Calculated properties

## trigonal Al$_2$InNP$_2$ (P3m1), external pressure of 8 GPa
GGA-PBEsol results
remark: without LO-TO splitting
highest Γ-point phonon frequency: 726 cm⁻¹

## rhombohedral HfMgSe$_3$ (R$\bar{3}$)
GGA-PBEsol results
remark: without LO-TO splitting
highest Γ-point phonon frequency: 240 cm⁻¹

## hexagonal La$_2$RbCsO$_4$ (P$\bar{6}$m2), +3% (0001) biaxial strain, out-of-plane dimension fixed
GGA-PBEsol results
remark: without LO-TO splitting
highest Γ-point phonon frequency: 397 cm⁻¹

## hexagonal WAs$_2$ (P6$_4$22)
r²SCAN results
remark: without LO-TO splitting
highest Γ-point phonon frequency: 238 cm⁻¹

## monoclinic HfSnK$_2$Se$_4$ (P2/m), +3.38% shear deformation between [100] and [010]
GGA-PBEsol results
remark: without LO-TO splitting
highest Γ-point phonon frequency: 181 cm⁻¹

## tetragonal Hf$_3$Ba$_4$O$_{10}$ (I4/mmm), +0.75% shear deformation between [100] and [001]
PET-OMat-S (machine-learned potential) results
remark: without LO-TO splitting
highest Γ-point phonon frequency: 682 cm⁻¹

## cubic CuPF$_6$ (Fm$\bar{3}$m)
vdW-DF3-opt1 results
remark: without LO-TO splitting
highest Γ-point phonon frequency: 748 cm⁻¹

## cubic GaCuRhMg (F$\bar{4}$3m)
optB88-vdW results
remark: without LO-TO splitting
highest Γ-point phonon frequency: 305 cm⁻¹

## rock salt GaTe (Fm$\bar{3}$m)
PET-MAD-S 1.6 (machine-learned potential) results
remark: without LO-TO splitting
highest Γ-point phonon frequency: 67 cm⁻¹
measured: GaTe (monoclinic layered, C2/m): highest zone-centre phonon 280 cm⁻¹ (300 K, Raman spectroscopy)

## tetragonal Co$_5$Fe$_4$ (I4/mmm)
MACE-MPA-0 (machine-learned potential) results
remark: without LO-TO splitting
highest Γ-point phonon frequency: 220 cm⁻¹

## tetragonal IrCrTa$_2$ (P4/mmm)
BEEF-vdW results
remark: without LO-TO splitting
highest Γ-point phonon frequency: 274 cm⁻¹

## cubic AlAuScLi (F$\bar{4}$3m)
LDA results
remark: without LO-TO splitting
highest Γ-point phonon frequency: 382 cm⁻¹

## orthorhombic CdCu$_2$SiS$_2$Se$_2$ (Fmm2), external pressure of 1 GPa
SevenNet-l3i5 (machine-learned potential) results
remark: without LO-TO splitting
highest Γ-point phonon frequency: 450 cm⁻¹

## Hg2Zn2Se3Te (C2)
GGA-PBEsol results
remark: without LO-TO splitting
highest Γ-point phonon frequency: 214 cm⁻¹

## trigonal GaIn$_3$P$_4$ (P3m1)
r²SCAN results
remark: without LO-TO splitting
highest Γ-point phonon frequency: 362 cm⁻¹

## trigonal PtRbO$_6$Cl (P312), ε_[0001] = -0.5%, uniaxial
GGA-PBEsol results
remark: without LO-TO splitting
highest Γ-point phonon frequency: 727 cm⁻¹

## tetragonal Ag$_2$Au$_4$YLa$_5$ (I4mm)
PET-OMat-S (machine-learned potential) results
remark: without LO-TO splitting
highest Γ-point phonon frequency: 120 cm⁻¹

## cubic GaMgNiRu (F$\bar{4}$3m)
r²SCAN results
remark: without LO-TO splitting
highest Γ-point phonon frequency: 339 cm⁻¹

## LaAu2Ga2 (I4/mmm)
PET-OMat-S (machine-learned potential) results
remark: without LO-TO splitting
highest Γ-point phonon frequency: 216 cm⁻¹

## CsRbTeF6 (P3), +1% biaxial strain in the (0001) plane, other dimensions held
r²SCAN results
remark: without LO-TO splitting
highest Γ-point phonon frequency: 523 cm⁻¹

## rhombohedral PbCdF$_6$ (R$\bar{3}$)
r²SCAN results
remark: without LO-TO splitting
highest Γ-point phonon frequency: 525 cm⁻¹

## monoclinic Ge$_4$SSe$_2$Te (P2/m)
r²SCAN results
remark: without LO-TO splitting
highest Γ-point phonon frequency: 194 cm⁻¹

## tetragonal SnNi$_8$ (I4/mmm)
SevenNet-l3i5 (machine-learned potential) results
remark: without LO-TO splitting
highest Γ-point phonon frequency: 254 cm⁻¹

## orthorhombic Zn$_3$MgNa$_2$K$_2$P$_4$ (Fmm2), ε_[100] = +2%, uniaxial
GGA-PBEsol results
remark: without LO-TO splitting
highest Γ-point phonon frequency: 336 cm⁻¹